Simulation summary

Pd2AuCuSn4 in P-3m1
functional: vdW-DF3-opt2
N(E) within ~0.4 eV of EF: 0.363 states/eV per atom

sodium tetrathiotantalate in I-42m
functional: PBEsol
theoretical direct gap Eg,dir: 2.981 eV

NbRu2Ni in P4/mmm
functional: r²SCAN
volume per atom: 13.7 Å^3/atom

fct CoPt, -0.75% biaxial strain in the (001) plane
functional: PBEsol
net magnetic moment μ: 1.09 μB/atom
measured: unstrained CoPt (P4/mmm): net moment = 1.2 μB/atom

Na2Li2TiS2O2 in C2/m, at 8 GPa
functional: PET-OMat-S (machine-learned potential)
volume per atom: 12.6 Å^3/atom

LaSi4C4 in P-6m2
functional: PBEsol+D3(BJ)
volume per atom: 17.6 Å^3/atom

LaTlSe2 in R-3m
functional: r²SCAN
electron band mass: 1.26 m0

yttrium disulfide in P21/c
functional: r2SCAN-L
hole eff. mass (directional harmonic avg.): 0.365 m0

LiNbRuSi in F-43m
functional: r2SCAN0
theoretical band-gap energy: 1.65 eV

La4Ga3Sn in Pmm2
functional: PBEsol
volume per atom: 27.9 Å^3/atom

Ni3In in P63/mmc
functional: r²SCAN
unit-cell edge length a: 5.288 angstrom
c-axis lattice parameter: 4.184 angstrom
crystal density: 9.533 g/cc
avg. NN distance rNN: 2.518 angstrom
measured: a = 5.332, c = 4.234 Å

Pb5Sn2Te7 in Immm
functional: GFN1-xTB (tight binding)
frequency of the lowest Γ-point optical mode (negative values denote imaginary frequencies): 24.28 1/cm